DFT results

α-PbO2-type SnO2 (Pbcn, #60) by HSE -> V/N 11.8 Å3/atom [lab value: SnO2 (P42/mnm): volume = 11.91 Å³/atom (diffraction)]
Na3W2O7 (P21/c) by r2SCAN+rVV10 -> V/N 11.9 Å3/atom
Sr4PtAs2 (I-42d, #122) by HSE -> V/N 29.9 Å3/atom
H2Xe (R-3m, #166), no spin by r2SCAN+rVV10 -> V/N 24.2 Å3/atom
Sr3AuSi3 (C2/m, #12) by revTPSS -> V/N 26.2 Å3/atom
SbAsSe2S (P21/c) by r2SCAN+rVV10 -> V/N 26.8 Å3/atom
delafossite AgRhO2 (R-3m) by r²SCAN -> V/N 12.8 Å3/atom
GeSb2Te4 (C2/m, #12) by r2SCAN+rVV10 -> V/N 31.7 Å3/atom
V2O5 (P21/c, #14) by r2SCANh -> V/N 13.4 Å3/atom [lab value: V2O5 (Pmmn): volume = 12.80 Å³/atom (292 K, diffraction)]
VFe2Al3 (P-3m1, #164) by r²SCAN -> V/N 13.1 Å3/atom
Rh4Be3Al (Im-3m, #229) by r²SCAN -> V/N 11.3 Å3/atom
Au2TlSb (P-6m2, #187) by r²SCAN -> V/N 24.0 Å3/atom